Computed values

## MgAg2GeS4 (space group I-42m)
SCAN results
atomic volume: 22.2 Å³/atom

## Mg2HgZn2S5 (space group I-4m2), under an applied pressure of 1.5 GPa
MS-PBEl results
atomic volume: 22.0 Å³/atom

## CsH2I (space group Pmmn), under biaxial strain of +2.4% in the (001) plane
DFT-r2SCAN results
atomic volume: 32.6 Å³/atom

## YTi2Ge2 (space group I4/mmm)
rSCAN results
atomic volume: 19.1 Å³/atom

## ScIrGa2 (space group Cmcm), under an applied pressure of 1.5 GPa
DFT-HSE06 results
atomic volume: 16.6 Å³/atom

## Na2MgSnTe4 (space group P2/m)
DFT-PBEsol results
atomic volume: 29.0 Å³/atom

## TaCu (space group Cmcm)
DFT-HSE06 results
atomic volume: 15.0 Å³/atom

## LaAu5Zn (space group I-4m2)
HSE12s+SOC results
atomic volume: 19.6 Å³/atom

## BaGeO3 (space group R-3), +1% biaxial strain in the (11-20) plane
DFT-PBEsol results
atomic volume: 14.2 Å³/atom

## beryllium telluride (BeTe) (space group P-3m1)
r²SCAN+rVV10 results
atomic volume: 23.7 Å³/atom

## B2 AlCo (space group Pm-3m)
DFT-PBEsol results
remark: doubtful
atomic volume: 11.2 Å³/atom

## bismuth(III) phosphate (BiPO4) (space group Cmcm)
r²SCAN+rVV10 results
atomic volume: 13.2 Å³/atom
measured: BiPO4 (P21/m): volume 13.44 Å³/atom (diffraction)

## Ga2SeS (space group P3m1), uniaxially strained by +0.5% along [1-100]
rVV10 results
atomic volume: 24.0 Å³/atom

## tetragonal bismuth oxide bromide (space group P4/nmm)
SevenNet-l3i5+D3(BJ) (machine-learned potential) results
atomic volume: 20.7 Å³/atom
measured: volume 20.64 Å³/atom (diffraction)

## Al5P4Sb (space group Cm)
MACE-MPA-0 (machine-learned potential) results
atomic volume: 22.2 Å³/atom

## Li2MgHgSb2 (space group P-4m2)
PET-OMAD-S (machine-learned potential) results
atomic volume: 24.1 Å³/atom

## Cr3Si-type Nb3Rh
DFT-PBEsol results
atomic volume: 16.6 Å³/atom
measured: volume 16.73 Å³/atom (diffraction)

## BaAgBr3 (space group C2/m)
DFT-PBEsol results
atomic volume: 32.4 Å³/atom

## Cd2HgSe2Te (space group Cm)
DFT-r2SCAN results
atomic volume: 31.1 Å³/atom

## LaPtP (space group P-6m2)
r²SCAN+SOC results
atomic volume: 21.2 Å³/atom

## Pt3Al (space group Pm-3m), -3.6% biaxial strain in the (001) plane
MEAM (force field) results
atomic volume: 14.1 Å³/atom

## Sn3Se4Te2 (space group P3m1)
optPBE-vdW results
atomic volume: 29.9 Å³/atom

## Zr2PdIn (space group P4/mmm)
N12 results
atomic volume: 19.7 Å³/atom

## Na4OCl2 (space group I4/mmm)
DFT (LDA) results
atomic volume: 18.6 Å³/atom